First-principles data

r2SCAN meta-GGA predicts that Mg2BaTeS2 (Immm) has a cell volume per atom of 26.4 Å3/atom. optB88-vdW gives the (001) surface of In2RhLa (Cmcm) (7.9-Å-thick slab) (remark: doubtful: it includes the strain energy of another functional's geometry) an E_surf of 1.17 J m⁻². DFT (PBEsol) predicts that NiCoTi2 (Amm2) has a cell volume per atom of 13.0 Å3/atom. r2SCAN meta-GGA predicts that a sheet of ZrTiS4 (P2/m) (2 layers) has an EA of 5.75 eV. HSE06 hybrid DFT predicts that the (110) surface of GaMnMg2N4 (Pmn2_1) (8.5-Å-thick slab) has an E_surf of 1.29 J m⁻². WC gives the (111) surface of L12 TaRh3 (Pm-3m) (17.8 Å film) (remark: doubtful: it includes the strain energy of another functional's geometry) an E_surf of 2.71 J m⁻². DFT (PBEsol) gives a slab model of the (001) surface of Sn6Co4Ca (with a thickness of about 9 Å, orientation given in the ordered crystal's own axes) a lattice parameter a of 6.626 angstrom, a mean nearest-neighbour distance of 2.564 angstrom and a distance between the outermost atomic planes of 8.830 angstrom. DFT (PBEsol) predicts that RbKAgAs (P21/m) has a formation energy from the elements of -0.36 eV per atom. r²SCAN+D3(BJ)-ATM predicts that a neutral Sc vacancy (site 2 of 2) in Sc3SiSe2 (C2/c) (36-atom cell, from the pure elements) (remark: doubtful: it includes the strain energy of another functional's geometry) has a formation energy E_f of 3.03 eV. PBEsol+SOC predicts that erbium substituting for strontium (Er_Sr) in cubic perovskite strontium metasilicate (dopant: Er, 25%) (remark: doubtful) has a cell spin magnetic moment of 2.215 μ_B, a maximum local spin moment of 2.160 μ_B and a maximum absolute local orbital moment of 2.640 μ_B. HSE06 hybrid DFT predicts that a neutral gold vacancy (V_Au) (site 2 of 5) in In3CuAu12 (P4/mmm) (32-atom supercell, referenced to the pure elements) (remark: doubtful: it includes the strain energy of another functional's geometry) has a formation energy E_f of 0.32 eV. HSE06 hybrid DFT predicts that a slab model of the (100) surface of SrB2C2 (film thickness ca. 8 Å, Miller indices {110} referred to the underlying tetragonal lattice) has an IP of 4.49 eV. HSE06 hybrid DFT gives a neutral carbon vacancy (V_C) in SnAuZr4C2 (P-6m2) (32-atom supercell, referenced to the pure elements) (remark: doubtful: it includes the strain energy of another functional's geometry) a formation energy E_f of 2.80 eV. DFT-LDA predicts that iodine substituting for tellurium (I_Te) (site 1 of 4) in Mo3TiTe8 (Cm) (1 of 16 replaced) has an electronic DOS in a window of about ±0.4 eV centered on the Fermi energy of 0.393 states/eV per atom. DFT-LDA predicts that the (110) surface of GaCo2Ge (Fm-3m) (8.1-Å-thick slab) (remark: doubtful: it includes the strain energy of another functional's geometry) has an E_surf of 1.29 J m⁻². r2SCAN meta-GGA gives W substituting for Sn in fluorite-type PtSn2 (Fm-3m) (1 in 16) a lattice parameter a of 6.459 angstrom, an avg. dopant–NN distance (4 neighbors) of 2.625 angstrom and a per-atom volume change ΔV/V_0 of -1.149 %. HISS gives the (101) surface of Sn2AlNb5 (I4/mcm) (11.6-Å-thick slab) an electronic DOS in a window of about ±0.2 eV centered on the Fermi energy of 0.476 states/eV per atom. SOGGA gives Ba3Pt7Ga2 (C2/m) an electronic DOS in a window of about ±0.4 eV centered on the Fermi energy of 0.395 states/eV per atom. PET-OMat-S+D3(BJ) (machine-learned potential) gives a neutral N interstitial in GaAlNP (Pmn21) (32-atom cell, from the pure elements) a formation energy E_f of 0.62 eV. r2SCAN meta-GGA gives CuYSTe (R-3m) a formation energy from the elements of -1.32 eV per atom. rVV10 gives an ultrathin sheet of ordered Hf0.75Ti0.25Bi (Pmmn) (1 layer thick) a vacuum work function of 4.46 eV. HISS gives the (110) surface of wolframite-type magnesium molybdate (P2/c) (3.6-Å-thick slab) a calculated band gap E_g of 6.05 eV. Measurements on bulk MgMoO4 (C2/m) find a band gap of 4.97 eV (single crystal, optical absorption edge). HSE06 hybrid DFT predicts that Ge substituting for Al (next to 6 C) in Al2CO (R-3m) (1 in 16) (remark: doubtful: it includes the strain energy of another functional's geometry) has a substitution energy of 4.21 eV. EV93 predicts that La2GeBr2 (C2/m) has a calculated band gap E_g of 0.56 eV. HISS gives the (10-11) surface of Ga2Ag3 (R-3) (12.0-Å-thick slab) a calculated band gap E_g of 0.00 eV. r²SCAN+SOC gives neutral antisite gold on the germanium sublattice (Au_Ge) in GaAu2CaGe (P4/nmm) (supercell of 30 atoms) an electronic DOS in a window of about ±0.4 eV centered on the Fermi energy of 0.393 states/eV per atom. DFT (PBEsol) gives the (101) surface of Zr2TiZn3 (P4/mmm) (12.2 Å film) an electronic DOS in a window of about ±0.2 eV centered on the Fermi energy of 0.933 states/eV per atom. DFT (PBEsol) gives aluminum substituting for niobium (Al_Nb) in fergusonite lanthanum niobate (1 of 4 replaced) a calculated largest energy gap near the Fermi level of 3.454 eV and a calculated E_gap (HOMO-LUMO) of 0.000 eV. Experimentally, undoped LaNbO4 (monoclinic fergusonite, C2/c) has a band gap of 4.35 eV (powder, UV-vis diffuse reflectance). optPBE-vdW gives the (010) surface of VPd6Cu5 (Cmmm) (17.5 Å film) (remark: doubtful: it includes the strain energy of another functional's geometry) an E_surf of 1.52 J m⁻². r²SCAN+rVV10 predicts that hafnium substituting for niobium (Hf_Nb) in monoclinic wolframite scandium niobate (1 of 4 replaced) has a cell spin magnetic moment of 1 μ_B and a maximum local spin moment of 0.138 μ_B. EAM (force field) predicts that TiCoAgAl (P4mm) (remark: doubtful: it relaxed to a cell whose proportions differ from the given one's by over 8%) has an elastic stiffness c44 of 48.39 GPa, a Voigt-Reuss-Hill Poisson ratio ν_VRH of 0.345, a longitudinal wave velocity of the polycrystalline aggregate of 4.974 km/s, a polycrystalline transverse sound velocity of 2.417 km/s and a θ_D from the mean sound velocity of 322.6 K. WC predicts that the (0001) surface of Bi3Au3Ba (P6_3/m) (7.2-Å-thick slab) has an EA of 3.48 eV.